{"formula": "Ni3Pt4Co", "sg": "I4/mmm", "case": "under an applied pressure of 4.5 GPa", "xc": "PBEsol", "(V − V_0)/V_0 [%]": -1.694}
{"formula": "NbNaSe2", "sg": "P-6m2", "xc": "MACE-MPA-0 (machine-learned potential)", "cell volume per atom [A^3/atom]": 21, "expt.": "NbNaSe2 (P63/mmc): volume = 20.10 Å³/atom (diffraction)"}